Simulation summary

Crystal  Symmetry  Theory  Result  experiment
HfTi2N3  C2/m  r2SCAN meta-GGA  shear modulus 178 GPa; Young's modulus 438 GPa  -
ilmenite-type ZnSnO3  R-3  r2SCAN+rVV10  electrons' distance to the next band at their edge 4.06 eV; holes' least distance to the next band, among the states near their edge 0.00 eV; hole mass in the lightest direction 2.23 mₑ; hole mass in the heaviest direction 4.60 mₑ; distance from the holes' edge to the other spin's 0.00 eV; holes' distance to the next band at their edge 0.38 eV  -
orthorhombic NiRhY2  #38  r2SCAN meta-GGA  density 6.82 g/cm³; energy above competing phases 12 meV/atom; states at Fermi level 0.54 per eV per atom  -
monoclinic CoCu8O16Sr7  #8  r2SCAN+U  density 5.76 g/cm³; energy above competing phases 60 meV/atom  -
tetragonal Co2PbZr2  #127  r2SCAN meta-GGA  net moment 0.00 μB per atom  -
B2 TcV(2 2 1)  -  r2SCAN meta-GGA  work function 4.14 eV  -
Y5TeSe4  R-3m  r2SCAN+rVV10  bulk modulus 82 GPa  -
Mn5Si3  P63/mcm  DFT (PBEsol)  volume 11.0 Å³ per atom  volume 12.38 Å³/atom (diffraction)